Computed values

At the rev-vdW-DF2 level, TiN shows a cell volume per atom of 9.5 A^3/atom. In the lab, it shows a volume of 9.51 Å³/atom (diffraction). At the PBE level, AuNiSnBi in P3m1 shows a cell volume per atom of 22.1 A^3/atom. At the PET-OMat-S (machine-learned potential) level, VNbO4 in Cmmm ((001) biaxial strain, ε = -0.5%) shows a cell volume per atom of 11.6 A^3/atom. According to PET-MAD-S 1.6 (machine-learned potential), Co4Hf4Si7 in I4/mmm has a cell volume per atom of 13.6 A^3/atom. According to LDA, YMg2 in P63/mmc has a cell volume per atom of 24.3 A^3/atom. In the lab, YMg2 (P63/mmc) shows a volume of 25.65 Å³/atom (diffraction). According to optB88-vdW, PbSiP2 in R3m ((0001) biaxial strain, ε = +0.8%) has a cell volume per atom of 27.7 A^3/atom. According to SevenNet-l3i5+D3(BJ) (machine-learned potential), W2SSe3 in P3m1 (ε_[1-100] = -1%, uniaxial) has a cell volume per atom of 19.2 A^3/atom. According to PET-OMat-S+D3(BJ) (machine-learned potential), Sb4SeTe5 in Cm (at 8 GPa) has a cell volume per atom of 25.6 A^3/atom. At the PET-OMat-S+D3(BJ) (machine-learned potential) level, AlB3N4 in Imm2 (at 1.5 GPa) shows a cell volume per atom of 10.0 A^3/atom. According to PBEsol, GeSi3C3Sn in P3m1 (at 12 GPa) has a cell volume per atom of 13.0 A^3/atom. According to PBE, TbMoFe11 in Imm2 has a cell volume per atom of 13.0 A^3/atom. At the r2SCAN level, wurtzite AlSb shows a cell volume per atom of 29.4 A^3/atom. Experiment gives AlSb (F-43m) a volume of 28.86 Å³/atom (diffraction). According to PBEsol, AgCu2Al in Imm2 has a cell volume per atom of 13.4 A^3/atom. According to PBEsol, TiRu2NbO8 in Cmmm (remark: doubtful) has a cell volume per atom of 10.7 A^3/atom. At the PBE level, Al4ZrC4 in P-3m1 (at 4 GPa) shows a cell volume per atom of 11.7 A^3/atom. At the MACE-MPA-0 (machine-learned potential) level, MgCdZn2S4 in P3m1 (ε_[0001] = +3%, uniaxial) shows a cell volume per atom of 22.7 A^3/atom. At the PET-OMAD-S (machine-learned potential) level, Hf3Zr2N5 in Immm (-3% uniaxial strain along [010]) shows a cell volume per atom of 11.3 A^3/atom. At the PBE level, BaMnAsBi in I4/mmm shows a cell volume per atom of 28.9 A^3/atom. According to PBEsol, Ca3ZrTi2O9 in P4/mmm has a cell volume per atom of 12.2 A^3/atom. According to PBEsol, Fe2PtPd5 in P4/mmm has a cell volume per atom of 14.0 A^3/atom. According to PBE, CsBrF in I4/mmm ((001) biaxial strain, ε = +1.5%) has a cell volume per atom of 31.2 A^3/atom. According to PET-OMat-S (machine-learned potential), Cd3Hg2Te5 in R3m (at 0.5 GPa) has a cell volume per atom of 36.1 A^3/atom. At the PBEsol level, IrCo2NiAl4 in Pmmm shows a cell volume per atom of 12.0 A^3/atom. At the PBEsol level, GaNbO4 in Cmmm shows a cell volume per atom of 10.9 A^3/atom. Experiment gives GaNbO4 (C2) a volume of 12.59 Å³/atom (diffraction).